DFT results

According to PET-MAD-S 1.6 (machine-learned potential), MgCd₄Zn₂Te₇ (Imm2) has a bulk elastic modulus of 40 GPa.
At the HSE06@PBE level, m-GaTe shows a calculated direct band gap of 1.562 eV. In experiments on GaTe (C2/m), the band gap is 1.66 eV (layered, 300 K).
According to GW (G0W0 from PBEsol), In₄SiS₄ (Cc) (uniaxially strained by +2% along [010]) has a calculated direct band gap of 1.021 eV.
According to PET-OMat-S (machine-learned potential), chalcopyrite CdSnP₂ (I-42d) has a volume of 26.2 Å3/atom.
According to r2SCAN+rVV10, W₂CoRh (P1) (P1-type order, 50% pairs of dissimilar atoms) has a DOS within ~0.4 eV of EF of 0.789 states/eV per atom.
According to r²SCAN, Mn2Ga5 (P4/mbm) (+3.6% biaxial strain in the (110) plane, other dimensions held) has a magnetic moment of 0.87 Bohr magnetons per atom. Experiment gives unstrained Mn2Ga5 (P4/mbm) a saturation moment per atom of 0.3871 μB (magnetisation measurement).
According to DFT-LDA, YPo (R-3m) has a DOS within ~0.4 eV of EF of 0.678 states/eV per atom.
At the MACE-MPA-0 (machine-learned potential) level, Rb2RuI6 (Fm-3m) shows a formation enthalpy of -0.87 eV/atom.
According to r²SCAN, VPt5 (P4/mmm) has a DOS within ~0.2 eV of EF of 1.115 states/eV per atom.
At the r2SCANh level, Al7P6Sb (Cm) (at 0.5 GPa) shows a calculated Eg of 1.30 eV.
According to GGA-PBEsol, ordered In₀.₅Ga₀.₅Se (P4/mmm) has a formation enthalpy of -0.40 eV/atom.
According to GGA-PBEsol, Cd₄ZnSe₃STe (C2) (Imm2-type order, 20% pairs of dissimilar atoms) (remark: doubtful: it relaxed to a cell whose proportions differ from the given one's by over 8%) has a volume of 27.4 Å3/atom.
According to OFR2, epsilon-Cu3Sn (Pmmn) (+2.4% uniaxial strain along [010]) has a DOS within ~0.2 eV of EF of 0.265 states/eV per atom.
According to GGA-PBEsol, Ba₂TiOS₃ (Immm) has a shear sound speed (polycrystalline) of 2.758 km s⁻¹ and a θD from the mean sound velocity of 328.1 K.
According to PET-OMat-S (machine-learned potential), Na₃NbSe₂Te₂ (Fmm2) has a bulk elastic modulus of 17 GPa.
At the HSE level, Ba3Sr3Zn2CdGa3 (Imm2) shows a calculated Eg of 0.00 eV.